Calculated properties

orthorhombic CdF2 (#62) was studied in PBEsol+D3(BJ), where its formation energy equals -2.23 eV/atom. In experiments on CdF2 (C1 (fluorite), Fm-3m), the formation enthalpy is -700.4 kJ/mol (298.15 K). MgAs4O8 (P-1) was studied in SCAN0, where its calculated smallest direct gap equals 3.803 eV. orthorhombic VRh (#65) was studied in LDA, where its volume equals 12.9 Å³/atom. As measured, VRh (P4/mmm) has a volume of 13.58 Å³/atom (diffraction). tetragonal ScZrRh6 (#123) was studied in r²SCAN+SOC, where its formation energy equals -0.69 eV/atom.